First-principles data

Q: What does MS-B86bl give for FeBiO₃ [R3m]?
A: The calculated VBM–CBM gap is 0.36 eV.

Q: What does PBEsol give for PdIrGe [P4/nmm] (biaxial ε_∥ = +1%, (100) plane)?
A: The calculated VBM–CBM gap is 0.00 eV.

Task: estimate the HSE06 result for Ga₆Ni₅Mn [Immm] (remark: not the ground state).
Answer: calculated VBM–CBM gap 0.00 eV

Q: What does CAM-B3LYP give for X2-Y2SiO5 [C2/c]?
A: The calculated VBM–CBM gap is 9.69 eV.
Experiment gives it an optical gap of 6.69 eV (8 K).

Q: What does r2SCAN+D3(BJ) give for Ag₂S₃ [R-3m] (at 2.5 gigapascals)?
A: The calculated VBM–CBM gap is 0.00 eV.

Task: estimate the HSE06 result for ordered SnTe₀.₂₅S₁.₇₅ [R3m] (cell parameters taken from Mo₄TeS₇).
Answer: calculated VBM–CBM gap 0.00 eV

Task: estimate the r2SCAN result for In₃AuP₂Te₂ [P-4m2].
Answer: calculated VBM–CBM gap 0.00 eV

Task: estimate the rSCAN result for NaB₆C [Amm2] (biaxial ε_∥ = +1%, (001) plane).
Answer: calculated VBM–CBM gap 1.71 eV

Q: What does r2SCAN give for ordered Mg₀.₂₅Hg₀.₂₅Zn₀.₅Te₀.₂₅Se₀.₇₅ [Cm] (biaxial ε_∥ = +3%, (001) plane)?
A: The calculated VBM–CBM gap is 1.26 eV.

Task: estimate the HSE06 result for Ta₂MgS₄ [Imm2] (at 12 gigapascals).
Answer: calculated VBM–CBM gap 0.57 eV

Q: What does TASK give for InAsO4 [P21/c]?
A: The calculated VBM–CBM gap is 1.98 eV.

Task: estimate the r2SCAN+rVV10 result for NiCaO [P4₂/mmc] (cell parameters taken from CaNiN).
Answer: calculated VBM–CBM gap 0.00 eV

Task: estimate the WC result for NbCu7 [Fm-3m].
Answer: calculated VBM–CBM gap 0.00 eV

Task: estimate the HSE06 result for Al₃Pd₇ [C2/m].
Answer: calculated VBM–CBM gap 0.00 eV

Task: estimate the r2SCAN result for GaCo₂Ir₂Cr₂Si [P-4m2].
Answer: calculated VBM–CBM gap 0.00 eV

Task: estimate the r2SCAN+rVV10 result for Al₂Ru [Fddd] (biaxial ε_∥ = +1%, (001) plane).
Answer: calculated VBM–CBM gap 0.24 eV
Experiment gives unstrained Al2Ru (Fddd) a band gap of 0.3 eV (polycrystal, 95% dense, Arrhenius fit of resistivity above 500 K).